* Sr2TiSnO6 (I4/m), -0.75% uniaxial strain along [001]: PET-MAD-S 1.6 (machine-learned potential) total energy per atom referenced to zero strain 0.603 meV atom⁻¹, uniaxial stress σ (positive in tension) -2.029 GPa
* YIn2N3 (P-3m1): GGA-PBE frequency of the lowest Γ-point optical mode (negative values denote imaginary frequencies) 92.72 cm-1
* tetragonal TaGe (I-4m2): GGA-PBEsol average volume per atom 17 Å^3/atom
* HfNb3O8 (Pmmm): r2SCAN meta-GGA longest Hf bond length in the first coordination shell 2.067 angstrom
* monoclinic GeCPb$_{6}$ (Cm): GGA-PBEsol enthalpy of formation 0.4 eV atom⁻¹
* zincblende FeN (F-43m): DFT-LDA average volume per atom 9 Å^3/atom; vs measured: volume 9.99 Å³/atom (diffraction)
* orthorhombic Au$_{2}$BrI (Amm2): PBE+D3(BJ) (remark: without LO-TO splitting) highest-frequency Γ mode without LO–TO splitting 193 cm-1
* monoclinic HfTi$_{3}$Si$_{4}$ (Pm), -1.5% biaxial strain in the (001) plane: r2SCAN meta-GGA longest Ti bond length in the first coordination shell 2.836 angstrom, strain perpendicular to the (001) plane 1.345 %